Calculated properties

RS-DDH gives Pt replacing Li (next to 1 As, 3 Li and 2 Sb) in Li4Cs2AsSb (Pmm2) (1 out of 16) (remark: doubtful) a theoretical largest E_g near the Fermi energy of 0.647 eV, a theoretical highest occupied to lowest unoccupied eigenvalue gap of 0.647 eV and a net spin magnetization integrated over the cell of 1 μB.

r2SCAN+D3(BJ)-ATM gives a neutral H interstitial in Ga3Al5P8 (Amm2) (32-atom cell) a theoretical largest E_g near the Fermi energy of 1.076 eV and a theoretical highest occupied to lowest unoccupied eigenvalue gap of 0.000 eV.

r2SCANh predicts that M-yttrium tantalate (C2/c) has a theoretical largest E_g near the Fermi energy of 5.543 eV and a theoretical highest occupied to lowest unoccupied eigenvalue gap of 5.543 eV. As measured, it has an optical gap of 5.0 eV (single crystal, absorption edge from Tauc plots of polarized transmittance).

HSE06 predicts that PbGeTeO6 (P312) has a theoretical largest E_g near the Fermi energy of 3.456 eV and a theoretical highest occupied to lowest unoccupied eigenvalue gap of 3.456 eV.